LaRuRhPt3 (Imma) by SevenNet-l3i5 (machine-learned potential) → average volume per atom 18.6 Å³ per atom
FeCoIn (P6_3/mmc) by r2SCAN → average volume per atom 14.4 Å³ per atom
AgHg2GaTe4 (I-42m), -1.5% (001) biaxial strain by PBEsol → average volume per atom 31.8 Å³ per atom
Co3Sn4 (R-3m) by PBEsol → average volume per atom 16.7 Å³ per atom
YCu2Ga2 (P4/nmm) by PBEsol → average volume per atom 16.5 Å³ per atom
C8H18N2Te4 (C2/m), under 1 GPa by r2SCAN+D3(BJ) → average volume per atom 11.8 Å³ per atom
MgV2O6 (P-31m) by PBEsol → average volume per atom 10.1 Å³ per atom; vs expt.: MgV2O6 (C2/m): volume = 11.28 Å³/atom (diffraction)
BeHg3S2Se2 (R3m) by PBEsol → average volume per atom 24.1 Å³ per atom
Ru4CuAl5 (P4/mmm), uniaxial strain ∥ [100]: -1.5% by PET-OMAD-S (machine-learned potential) → average volume per atom 13.0 Å³ per atom
CmPt2 (Fd-3m), uniaxial strain ∥ [111]: -0.5% by PBEsol → average volume per atom 18.5 Å³ per atom
NaHg2GaS4 (I-42m), +0.75% (001) biaxial strain by SOGGA → average volume per atom 23.8 Å³ per atom
C5H5Cl3Zr (P2_1/m), under 1.5 GPa by HSE06+D3 → average volume per atom 13.9 Å³ per atom